Computed values

LDA predicts that Ca2LaPt2PdPb3 (Amm2) has a mean density of states in a window of roughly ±0.2 eV centred on E$_{F}$ of 0.561 states/eV per atom. PET-OMat-S (machine-learned potential) predicts that SnPbSSe (Pmmn, No. 59) has a mean atomic volume of 27.5 Å^3/atom. r2SCAN gives CsKVF$_{2}$Br$_{4}$ (I-4m2, No. 119) (remark: doubtful) a m$_{e}$* of 8.75 m0. MACE-MPA-0 (machine-learned potential) predicts that W7Ni (I4/mmm) has a bulk modulus B of 294 GPa. PBEsol gives RhCo$_{6}$ (C2/m, No. 12) (+0.5% isotropic strain within the (001) plane) a mean density of states in a window of roughly ±0.2 eV centred on E$_{F}$ of 1.252 states/eV per atom, a near-E$_{F}$ spin polarization of -51.97 %, a highest spin magnetic moment among all atomic sites of 1.690 Bohr magnetons, an E(ε) − E(0) of 0.654 meV per atom and an average in-plane normal stress (+ tensile, − compressive) of 2.171 GPa. PBEsol gives TaCoRh$_{6}$ (P4/mmm, No. 123) a mean density of states in a window of roughly ±0.2 eV centred on E$_{F}$ of 1.029 states/eV per atom, a near-E$_{F}$ spin polarization of -21.51 % and a highest spin magnetic moment among all atomic sites of 1.876 Bohr magnetons. rigid-ion Morse (force field) predicts that SrAl2O4 (P21) (-1.5% biaxial strain in the (100) plane, other dimensions held) has an E(ε) − E(0) of 2.787 meV per atom and an average in-plane normal stress (+ tensile, − compressive) of -2.354 GPa. PBEsol gives InBAl$_{2}$N$_{4}$ (P3m1, No. 156) a mean atomic volume of 10.5 Å^3/atom. HSE06 gives MoO3 (Cmcm) (+1.6% biaxial strain in the (100) plane, other dimensions held) a calculated minimum direct band gap of 1.908 eV. When MoO3 (orthorhombic alpha-MoO3, Pnma) is measured, the smallest direct gap is 3.2 eV (nanostructure, diffuse reflectance spectroscopy). evGW@r²SCAN gives ordered Zn$_{0.5}$Cd$_{0.5}$Se$_{0.5}$Te$_{0.5}$ (P3m1, No. 156) a calculated minimum direct band gap of 2.090 eV. HSE06+D3 predicts that ordered Ga$_{0.875}$Al$_{0.125}$Te$_{0.125}$Se$_{0.875}$ (P3m1, No. 156) (-1% [1-100] uniaxial strain) has an average Poisson strain of 0.260 %. HSE06 predicts that GeSi$_{2}$ (P-3m1, No. 164) has a calculated minimum direct band gap of 1.197 eV. MACE-MPA-0 (machine-learned potential) gives Sr$_{2}$BiSbO$_{2}$S$_{3}$ (P-1, No. 2) (P-1 site ordering, fraction of unlike pairs = 80%) a G$_{H}$ of 13.75 GPa, a VRH Young's modulus of 37.00 GPa, a maximum phonon frequency at Γ (simulation cell) of 607.2 cm^-1, a ΔE vs. Cm order of 1.398 meV per atom, a ν$_{VRH}$ of 0.346 and a longitudinal sound speed in the polycrystalline material of 3.385 km/s. PBEsol+DMFT gives Fe$_{5}$GaIn$_{2}$ (P4/mmm, No. 123) (external pressure of 15 GPa) a calculated band gap E$_{g}$ of 0.00 eV. HISS gives MoRu$_{4}$Al$_{3}$ (P4/mmm, No. 123) a lowest optical-branch frequency at the BZ center (negative for an imaginary mode) of 175.5 cm^-1. PBEsol gives Ti$_{2}$CoNiSi$_{2}$ (R3m, No. 160) a bulk modulus B of 155 GPa. r2SCAN predicts that Ni3CuAl6 (P3m1) has a unit-cell edge length a of 4.033 Å, a unit cell dimension c of 9.746 Å, a D$_{calc}$ of 4.856 g cm⁻³, a mean NN distance of 2.409 Å, a minimum first-shell distance around Cu of 2.478 Å and a longest Cu bond length in the first coordination shell of 2.728 Å. PBEsol predicts that Ge$_{3}$PbC$_{4}$ (Pm, No. 6) has a mean atomic volume of 14.6 Å^3/atom. r2SCAN gives In$_{2}$MgSeSTe$_{2}$ (Pc) a m$_{e}$* of 0.21 m0. r2SCAN predicts that ordered TiMo$_{0.5}$W$_{0.5}$Ag$_{3}$Al$_{3}$ (Fmmm, No. 69) (+2.4% strain along the [010] axis, no transverse cell relaxation) has a mean density of states in a window of roughly ±0.4 eV centred on E$_{F}$ of 0.650 states/eV per atom, an E(ε) − E(0) of 5.532 meV per atom and a uniaxial stress σ (positive in tension) of 4.442 GPa. r2SCAN gives Mg$_{2}$SnS$_{4}$ (Cmc2$_{1}$, No. 36) a calculated band gap E$_{g}$ of 1.02 eV. When Mg2SnS4 (orthorhombic, Pnma) is measured, the band gap is 2.05 eV (approximate). PBEsol gives Mn$_{4}$C$_{3}$O (Cmmm, No. 65) a mean atomic volume of 8.5 Å^3/atom. PET-OMAD-S+D3(BJ) (machine-learned potential) gives ordered In$_{0.8}$Al$_{0.2}$P$_{0.8}$As$_{0.2}$ (R3m, No. 160) a mean atomic volume of 24.2 Å^3/atom. HSE06+D3 gives ScSbSe$_{3}$ (P2$_{1}$/m, No. 11) (+1.6% isotropic strain within the (001) plane) a unit-cell edge length a of 7.100 Å, a unit cell dimension b of 3.942 Å, a unit cell dimension c of 9.662 Å, a D$_{calc}$ of 4.957 g cm⁻³, a mean NN distance of 2.671 Å and a minimum first-shell distance around Sc of 2.694 Å. EAM (force field) gives TaCu3 (P-6m2) a mean atomic volume of 13.5 Å^3/atom. PBEsol predicts that NbFeAs (P-62m) (remark: not the ground state) has a mean atomic volume of 13.7 Å^3/atom. MACE-MPA-0+D3(BJ) (machine-learned potential) predicts that MgAl2SnO6 (P-3m1) has a mean atomic volume of 11.1 Å^3/atom. MACE-MPA-0 (machine-learned potential) gives TaV2Ti2Si10 (I4/mmm) a mean atomic volume of 13.4 Å^3/atom. HSE06 gives Sc$_{4}$SnAsTe$_{2}$ (P2/m, No. 10) (fixed Sc$_{4}$GeAsTe$_{2}$ cell) a bulk modulus B of 87 GPa. HSE12 predicts that Cd$_{2}$Ga$_{2}$Sn$_{3}$ (C2/c, No. 15) (P-1 site ordering, fraction of unlike pairs = 75%) has a calculated band gap E$_{g}$ of 0.00 eV. r2SCAN predicts that Zn$_{6}$MnO$_{8}$ (Fm-3m, No. 225) has a m$_{e}$* of 1.07 m0. HSE06+D3 predicts that Hf$_{2}$SnS$_{2}$Se$_{4}$ (P3m1, No. 156) (external pressure of 2 GPa) has a mean atomic volume of 23.2 Å^3/atom.